First-principles data

Crystal, Symmetry, Case, Functional, Result, lab value
PbSe0.743Po0.257, Fm-3m, random alloy, HSE, calculated band gap 0.7 eV, -
O4 Ti1 W1, "P2/m, #10", "(100) surface plane, terminated by 2 O, with O and TiW₂ beneath and, on the other side, O-terminated, with 2 O and Ti₂W beneath", r²SCAN+U, mean surface energy 1.35 J/m²; mean tensile surface stress averaged over directions 1.4 N/m, -
CrF5, Pbcm, -, r²SCAN+U+rVV10, energy of formation -2.3 eV/atom, "formation enthalpy -1244 kJ/mol, or -2.149 eV per atom (give or take 0.021, at 298 K, from gas-phase and heterogeneous equilibria)"
Cu1 Ni1 S3 Sb1, "P2₁2₁2₁, #19", Ni on the Cu site (Ni_{Cu}), r²SCAN with HSE06 band edges, transition level above valence band (+1/0) 0.71 eV; transition level below conduction band (+1/0) 0.71 eV; transition level above valence band (0/-1) 1.08 eV; transition level below conduction band (0/-1) 0.34 eV, -